DFT results

Calculations on rhodium ditelluride (No. 58) with PET-OMat-S (machine-learned potential) (remark: without LO-TO splitting) yield an ω_max(Γ) of 180 cm^-1.
Calculations on Ba3ZrTi2O9 (No. 25) (-1% uniaxial strain along [001]) with PBEsol yield a first-shell Ti bond distance (max.) of 2.035 angstrom and an average lateral strain of 0.220 %.
Calculations on LiAg7 (No. 225) with PBEsol (remark: doubtful: the k-mesh, or the interpolation on it, may be too coarse) yield a density of states within about 0.2 eV of the Fermi energy of 0.287 states/eV per atom.
Calculations on Al4PAs3 (No. 25) (+1.5% biaxial strain in the (001) plane) with PBE yield a theoretical smallest direct gap of 1.346 eV.
With PBEsol, we obtain for GaAl2P2As (No. 44) a first-shell P bond distance (max.) of 2.377 angstrom.
With PBEsol, we obtain for Hg2Sn (Fm-3m) a frequency of the lowest Γ-point optical mode (negative values denote imaginary frequencies) of 61.13 cm^-1.
With optB88-vdW, we obtain for TaSnS2Se2 (P3m1) a cell volume per atom of 23.3 Å³/atom.
Calculations on CdHgBe3Se5 (No. 44) (+1.2% uniaxial strain along [100]) with PBE yield an average electron effective mass of 0.14 m₀.
Calculations on ferroelectric orthorhombic zirconia with r2SCAN+rVV10 yield a cell volume per atom of 11.3 Å³/atom. In the lab, ZrO2 (Pca21) shows a volume of 11.28 Å³/atom (diffraction).
Calculations on gallium phosphide (No. 166) with PBEsol yield a reciprocal of the direction-averaged inverse hole effective mass of 0.218 m₀. Experimentally, GaP (phase not stated) has a hole mass of 0.6 m_e (4 K).
Calculations on Sn2Ge5Si (No. 156) with PBEsol yield a lattice parameter a of 4.141 angstrom, a lattice constant c of 13.62 angstrom, a calculated density of 5.163 g cm⁻³ and an average distance from each atom to its closest neighbor of 2.498 angstrom.
Calculations on Sn6SSe2Te3 (No. 12) (on the lattice of Pb6SSe2Te3) with PBEsol yield an average distance from each atom to its closest neighbor of 3.053 angstrom and a mean Sn-site bond distance (CN = 6) of 3.121 angstrom.